## Ti-Nb compound Ti<sub>3</sub>Nb (Imm2), -2% (100) biaxial strain
GGA-PBE results
d<sub>max</sub> from Ti to its first coordination shell: 2.996 Å
ε<sub>zz</sub> (z normal to the (100) plane): 1.423 %

## CsCl-type TiRh
MACE-MPA-0 (machine-learned potential) results
remark: doubtful: the cell is unstable against strain in DFT
elastic stiffness coefficient c<sub>11</sub>: 137.9 GPa
elastic stiffness coefficient c<sub>12</sub>: 170.2 GPa
elastic stiffness coefficient c<sub>44</sub>: 46.40 GPa

## hafnium titanium niobium nitride (Hf<sub>2</sub>Ti<sub>2</sub>NbN<sub>5</sub>) (Cm), uniaxial strain ε = +2% along [001]
WC results
theoretical energy band gap: 0.0 eV

## Mg4Pr5Mn2 (Pbam)
GGA-PBE results
cell length a: 8.555 Å
unit-cell parameter b: 19.63 Å
c-axis length: 3.616 Å

## ordered Ta<sub>0.5</sub>Nb<sub>0.5</sub>P (Imm2)
PET-OMAD-S (machine-learned potential) results
formation enthalpy: -1.1 eV/atom

## copper scandium aluminum oxide (Cu<sub>2</sub>ScAlO<sub>4</sub>) (C2/m), +1% [010] uniaxial strain, lateral dimensions fixed
r²SCAN results
m<sub>e</sub>*: 0.66 m₀

## ScInAlN3 (P3m1), +1% biaxial strain in the (0001) plane
GGA-PBEsol results
softest optical mode frequency at q = 0 (negative if unstable): 129.9 cm-1
mean high-frequency relative permittivity: 8.301
static refractive index n(0) averaged over directions: 2.881
birefringence (n<sub>e</sub> − n<sub>o</sub>): -0.024

## hafnium zirconium titanium oxide (HfZr<sub>2</sub>TiO<sub>8</sub>) (I-42m), uniaxial strain ε = +1% along [110]
r²SCAN results
mean transverse strain ε<sub>trans</sub>: -0.526 %

## Hf-Mn-Sn compound HfMn<sub>6</sub>Sn<sub>6</sub> (P6/mmm), -0.75% (0001) biaxial strain
GGA-PBE results
total magnetic moment per atom: 1.0 μ_B/atom

## Mg2Cd2Te3Se (C2), -0.5% biaxial strain in the (001) plane
GGA-PBEsol results
volume per atom: 32 A^3/atom

## thulium iron palladium carbide (TmFePd<sub>3</sub>C) (Pnma)
GGA-PBE results
volume per atom: 15 A^3/atom

## PbZrN2 (P3m1), at 3 GPa
r2SCAN+rVV10 results
theoretical E<sub>g</sub>^dir: 1.075 eV

## PbSnS2 (Pmm2)
GGA-PBE results
softest optical mode frequency at q = 0 (negative if unstable): -92.28 cm-1

## Sn2GeSiSe8 (Cmm2)
GGA-PBE results
electronic DOS in a window of about ±0.4 eV centered on the Fermi energy: 0.414 states/eV per atom

## LiAgSn2 (P-3m1), on the lattice of LiCuSn2
LDA results
electronic DOS in a window of about ±0.2 eV centered on the Fermi energy: 0.399 states/eV per atom
average electron speed at the Fermi level: 9.978 10⁵ m/s

## Nb<sub>4</sub>SiSe<sub>4</sub>, freestanding sheet, using the Nb<sub>4</sub>SiTe<sub>4</sub> cell parameters
WC results
vacuum work function: 5.3 eV

## Zr3TiO8 (I-42m), +0.75% biaxial strain in the (001) plane
GGA-PBE results
ε<sub>zz</sub> (z normal to the (001) plane): -0.474 %

## SnCSi<sub>2</sub>O<sub>8</sub> (Pmmm)
MACE-MPA-0 (machine-learned potential) results
volume per atom: 9 A^3/atom

## cubic lead hafnate
GGA-PBE results
m<sub>e</sub>*: 0.28 m₀

## Ga<sub>7</sub>PAs<sub>6</sub> (R3m), (0001)-plane biaxial strain: -3.6%, cell clamped out of plane
GGA-PBE results
hole eff. mass (directional harmonic avg.): 0.116 m₀
strain energy E<sub>s</sub>: 34.22 meV per atom
average of the two in-plane principal stresses (tension taken as positive): -6.931 GPa

## gold indium chloride (AuInCl<sub>4</sub>) (R-3m)
r²SCAN results
remark: doubtful: it includes the strain energy of another functional's geometry
formation enthalpy: -0.6 eV/atom

## strontium magnesium tantalum nitride (SrMgTa<sub>2</sub>N<sub>4</sub>) (I-4m2)
optB88-vdW results
electronic DOS in a window of about ±0.2 eV centered on the Fermi energy: 0.356 states/eV per atom

## ordered Ge<sub>0.75</sub>Si<sub>0.25</sub> (P-6m2), uniaxial strain ε = +1% along [0001]
GGA-PBEsol results
strain energy E<sub>s</sub>: 1.052 meV per atom
uniaxial stress (tension positive): 1.568 GPa

## titania (TiO<sub>2</sub>) (P4<sub>2</sub>/nmc), pressurized to 8 GPa
GGA-PBEsol results
m<sub>e</sub>*: 0.65 m₀
experimental value: TiO2 (anatase, I41/amd) at ambient pressure: electron mass 1 m_e (single crystal)

## Fe3Ni3AlSb (Amm2), +0.75% biaxial strain in the (001) plane
AM05 results
electronic DOS in a window of about ±0.2 eV centered on the Fermi energy: 0.838 states/eV per atom
spin polarization near E<sub>F</sub>: -34.11 %
largest single-site spin moment (m<sub>max</sub>): 2.008 μB

## Ta2NbVC2 (P3m1)
PET-OMat-S (machine-learned potential) results
formation enthalpy: -0.5 eV/atom

## CaCdCl4, sheet, +3% uniaxial strain in its plane, at right angles to a shortest lattice vector, other dimensions held
PET-OMat-S (machine-learned potential) results
remark: without LO-TO splitting
highest Γ-point phonon frequency: 256 cm-1

## C15 NbCr<sub>2</sub> (Fd-3m), +2.4% (001) biaxial strain
LDA results
theoretical energy band gap: 0.0 eV

## AgNi3N (P4/mmm, no. 123), on the lattice of Mn3AgN
rVV10 results
electronic DOS in a window of about ±0.4 eV centered on the Fermi energy: 1.000 states/eV per atom

## Fe-Ni compound FeNi (R-3m)
AM05 results
volume per atom: 11 A^3/atom
experimental value: FeNi (P4/mmm): volume 11.49 Å³/atom (diffraction)

## sodium antimonide (NaSb) (P2<sub>1</sub>/c), uniaxial strain ε = +3% along [100]
GGA-PBE results
hole eff. mass (directional harmonic avg.): 0.674 m₀
strain energy E<sub>s</sub>: 1.276 meV per atom
uniaxial stress (tension positive): 0.550 GPa

## ordered ZrS<sub>0.4</sub>Se<sub>1.6</sub> (P-3m1)
PBE+D3(BJ) results
remark: doubtful
c-axis length: 29.79 Å